We ran r²SCAN on ScMnB4 (Pbam) and found that its net magnetization is 0.00 μB/atom. When AlGaHf₂ (211) (P4/mmm, #123) is calculated with r²SCAN, the electron work function is 3.87 eV. When Mo₆YLiSe₈ (P1, #1) is calculated with r²SCAN, the average volume per atom is 20.8 A^3/atom. We ran r2SCAN+rVV10 on tetragonal sodium borohydride (110) (P4₂/nmc, #137) and found that its semilocal IP is 7.28 eV and its electron affinity Eea calculated with a semilocal XC functional is 0.54 eV. We ran r²SCAN on scheelite-type calcium molybdate (I4₁/a, #88) and found that its bulk elastic modulus is 85 GPa. When it is measured, the bulk modulus is 83 GPa. We ran r2SCAN+rVV10 on Ru₃Sr₆O₁₄ (P3, #143) and found that its net magnetization is 0.00 μB/atom. When Al₂Ni₂Si (01-11) (P-3m1, #164) is calculated with r²SCAN (remark: on (01−11), next to Al and Ni), the dissociative chemisorption energy of H₂ with fragments on neighbouring sites at the r²SCAN level is -0.17 eV. We ran r²SCAN on Sn₂PdNiZr₂ (P-4m2, #115) and found that its heat of formation is -0.80 eV atom⁻¹. We ran r²SCAN on Al₂Cu₃La (010) (Cmmm, #65) and found that its γ_surf is 1.38 J m-2. We ran r²SCAN on NbBa₃NaO₆ (R-3c, #167) and found that its net magnetization is 0.00 μB/atom. When IrK₃O₅ (P1, #1) is calculated with r²SCAN, the relative mass loss Δm/m0 for the first O₂ release step is 4.1 %. We ran r²SCAN on ZnAu₃LaBa (P2₁/m, #11) and found that its bulk elastic modulus is 58 GPa. We ran r²SCAN on PdCaO₂ (P4/mmm, #123) and found that its theoretical band gap Eg is 0.00 eV. When RhErS₃ (Pnma, #62) is calculated with r²SCAN, the shear modulus is 57 GPa and the Young modulus is 144 GPa. When a He interstitial in Pt₇WTi₅Ge₅Sb₂ (P1, #1) is calculated with r²SCAN, the E_bind (single He interstitial) is -0.75 eV, the excess volume of the cell with one added He atom over the pristine cell is 2.9 Å^3 and the net cell magnetic moment change ΔM for one added He atom is 0.00 Bohr magnetons. We ran HSEsol on SnMg₃₁Te₂₄S₈ (Cm, #8) and found that its average volume per atom is 30.3 A^3/atom. We ran the study of doping limits (r2SCAN+rVV10, against HSE06's band edges) on Mg4As2O (I4/mmm) and found that its EF − EV at the p-type doping limit is -0.09 eV and its n-type doping limit below the conduction band minimum is 0.11 eV. We ran r²SCAN on HfY₂N₃ (P-3m1, #164) and found that its specific surface energy of the easiest face in its most favourable termination is 1.30 J m-2 and its electron work function for the energetically most favorable surface orientation and termination is 1.62 eV. When Fe₂Sc (Fd-3m, #227) is calculated with r²SCAN, the net magnetization is 1.11 μB/atom. In experiments on Fe2Sc (P63/mmc), the saturation moment per atom is 0.7733 μB (powder, 4 K, magnetometry). When WCu₃AsSe₃ (Pma2, #28) is calculated with HSE06, the theoretical direct gap Eg^dir is 1.47 eV and the theoretical band gap with SOC is 1.35 eV. When Nb₁₈O₁₉ (P4/mmm, #123) is calculated with r2SCANh, the theoretical band gap Eg is 0.00 eV. We ran HSE06 on ZnBa₂Se₃ (Pnma, #62) and found that its theoretical band gap Eg is 2.61 eV. When TlSbO₃ (P6₃22, #182) is calculated with r2SCAN+rVV10, the average volume per atom is 17.2 A^3/atom. As measured, it has a volume of 17.40 Å³/atom (diffraction). When Nb₂Sr₃O₈ (R-3m, #166) is calculated with r2SCAN+rVV10, the heat of formation is -3.18 eV atom⁻¹.